Simulation summary

Cu2SnS3 (Cmc21), (110) surface, 11.4 Å film by PBEsol+D3(BJ) → theoretical smallest direct gap 0.311 eV
(100) TlAuS₂ surface (P4/mbm), 3.7 Å thick film by hybrid DFT (HSE06) → theoretical smallest direct gap 1.522 eV
(100) ordered CdSn₀.₅Ge₀.₅As₂ surface (I-4), 12.0 Å thick film by DFT-PBEsol → theoretical smallest direct gap 0.613 eV
ordered Hf₀.₅Ti₀.₅SSe (C2/m), two-dimensional (2D) nanosheet, thickness 1 layer by HSE06+D3 → theoretical smallest direct gap 0.833 eV
CsRbZn2P2 (P-3m1) by hybrid DFT (HSE06) → theoretical smallest direct gap 1.427 eV
AcAt₃ (P6₃/m) by hybrid DFT (HSE06) → theoretical smallest direct gap 3.226 eV, hole mass (harmonic mean over directions) 0.560 m_e
MgCd2ZnS4 (R3m), (11-20) surface, 10.0 Å film by hybrid DFT (HSE06) → theoretical smallest direct gap 3.064 eV
(010) alpha-PbO₂ surface (Pbcn), 8.9 Å thick film by DFT (LDA) → theoretical smallest direct gap 0.325 eV
(11-20) ordered In₀.₂₅Al₀.₇₅As₀.₇₅Sb₀.₂₅ surface (R3m), 4.2 Å thick film by hybrid DFT (HSE06) → theoretical smallest direct gap 2.516 eV
(11-20) Ca₃N₂ surface (P-3m1), 11.5 Å thick film by HSEsol → theoretical smallest direct gap 1.486 eV; vs expt.: bulk Ca3N2 (α, anti-bixbyite, Ia-3): band gap 1.55 eV
BeCN2 (I-4m2), (100) surface, 11.8 Å film by DFT (r2SCAN) → theoretical smallest direct gap 4.609 eV
(110) AuSrAs surface (I4₁md), 6.2 Å thick film by HSE03 → theoretical smallest direct gap 0.840 eV
ordered In₀.₅Ga₀.₅P₀.₇₅As₀.₂₅, (11-20)-cut slab, ~10 Å thick, indexed on the ordered crystal's axes by DFT-PBEsol → theoretical smallest direct gap 1.249 eV
ZnSr₂O₃ (C2/c) by optB88-vdW → theoretical smallest direct gap 2.635 eV
(010) AlAgS₂ surface (Pna2₁), 3.9 Å thick film by GW (G0W0 from PBE) → theoretical smallest direct gap 5.011 eV; vs expt.: AlAgS2 (I-42d): band gap 3.19 eV (the energy of the direct band-edge exciton, at 300 K, by thermoreflectance spectroscopy, on a single crystal)
(010) Ba₂GeO₂S₂ surface (P2₁/m), 15.3 Å thick film by hybrid DFT (HSE06) → theoretical smallest direct gap 4.289 eV